Simulation summary

[PBE] CuBiOTe [P4/nmm, No. 129]: lattice constant a = 4.062 Å, lattice constant c = 9.729 Å; vs observed: a = 4.04, c = 9.52 Å (powder)